Calculated properties

GGA-PBEsol predicts that AgSe2Tl (C2/m, monoclinic) has a volume of 23 Å³/atom. In the lab, AgSe2Tl (P-31m) shows a volume of 28.01 Å³/atom (diffraction).
LDA predicts that Cd2Hg2PbSe5 (I-4m2, tetragonal) has a volume of 30 Å³/atom.
PET-OMat-S (machine-learned potential) predicts that F5Li2MoO (Cm, monoclinic) has a volume of 11 Å³/atom.
GGA-PBEsol gives CaCd2Se4Zn (R3m, rhombohedral) (under an applied pressure of 2 GPa) a volume of 27 Å³/atom.
PET-MAD-S 1.6 (machine-learned potential) gives beta-Ti3Au (Pm-3n) a volume of 17 Å³/atom. Experimentally, it has a volume of 16.54 Å³/atom (diffraction).
mBEEF predicts that half-Heusler AsHfRh has a volume of 18 Å³/atom.
GFN1-xTB (tight binding) gives Ge3Si (R3m, rhombohedral) a volume of 24 Å³/atom.
r²SCAN gives CdSe3Zn2 (P3m1, trigonal) (under an applied pressure of 3 GPa) a volume of 24 Å³/atom.
r²SCAN predicts that CNb2Si (Pmm2, orthorhombic) has a volume of 15 Å³/atom.
HSE06+D3 gives SiF4 (I-43m) (at 6 GPa) a volume of 12 Å³/atom. In experiments on SiF4 (I-43m) at ambient pressure, the volume is 15.83 Å³/atom (diffraction).
MACE-MPA-0 (machine-learned potential) gives Pb5Se3Te2 (Immm, orthorhombic) a volume of 32 Å³/atom.
r2SCAN+SOC predicts that PdSi2Zr2 (Immm, orthorhombic) has a volume of 17 Å³/atom.
PET-MAD-S 1.6 (machine-learned potential) gives AuCl2Cs4H (P2/m, monoclinic) (uniaxial strain ε = +1% along [010]) a volume of 42 Å³/atom.
r²SCAN predicts that AlAs3Bi3In5 (P3m1, trigonal) has a volume of 32 Å³/atom.
r2SCAN+rVV10 gives CuRh2Zr3 (P4/mmm, tetragonal) a volume of 17 Å³/atom.
r2SCAN+D3(BJ) gives HfSeTe2 (P21/m, monoclinic) a volume of 27 Å³/atom.
GGA-PBEsol predicts that beta-Bi2O11Ti4 (ε_biax = -1% in the (001) plane) has a volume of 12 Å³/atom. As measured, unstrained Bi2O11Ti4 (C2/m) has a volume of 12.24 Å³/atom (diffraction).
AM05 gives SrMgAu2 (P4/mmm) a volume of 22 Å³/atom.
GGA-PBEsol predicts that HfO4Sn (Cmmm, orthorhombic) (ε_biax = -3% in the (001) plane) has a volume of 12 Å³/atom.
optB86b-vdW gives Ag2Cu2S4Ti (I-42m, tetragonal) a volume of 20 Å³/atom.
LDA gives AlB2N3 (Cm) (+2% biaxial strain in the (001) plane) a volume of 9 Å³/atom.
r²SCAN predicts that ZnSc2SnN4 (I-4) has a volume of 14 Å³/atom.
r²SCAN predicts that YCo2SiAs (Fmm2) has a volume of 15 Å³/atom.
r2SCAN+SOC predicts that Cu2Ge2Zr (Fmmm, orthorhombic) has a volume of 15 Å³/atom.
PET-OMat-S (machine-learned potential) predicts that TiNiP (P63/mmc) has a volume of 13 Å³/atom.
r²SCAN gives F6SnSr (Fm-3m, cubic) a volume of 21 Å³/atom.
GGA-PBEsol predicts that La2Cu2SbP (P-6m2) has a volume of 22 Å³/atom.
GGA-PBEsol gives Ag4In4Ti3Zr (P-43m, cubic) a volume of 21 Å³/atom.
GGA-PBEsol gives Al2BiP (I-42d, tetragonal) (uniaxial strain ε = +1.5% along [001]) a volume of 26 Å³/atom.
MACE-MPA-0+D3(BJ) (machine-learned potential) gives SbGaO3 (Pcca) a volume of 14 Å³/atom.
HISS+SOC gives HfP3Y2 (I4/mmm, tetragonal) a volume of 21 Å³/atom.
r²SCAN gives AuI2Na3 (I4/mmm, tetragonal) a volume of 31 Å³/atom.